Simulation summary

formula  space group  case  measured  functional  mean electronic relative permittivity  long-wavelength refractive index (mean over directions)  birefringence (extraordinary less ordinary index)
SnS2  I-42d  -  SnS2 (CdI2 type, P-3m1): size of the birefringence 0.69 (single crystal, at 690 nm); SnS2 (P-3m1): electronic permittivity 7.6 (in the basal plane), refractive index 2.16 (at 589 nm, least principal value)  DFT-PBEsol  5.918  2.433  0.103
Na3WO3F3  No. 146  under uniaxial strain of +2.4% in the [0001] direction, other dimensions fixed  -  SOGGA11  2.238  1.496  -0.070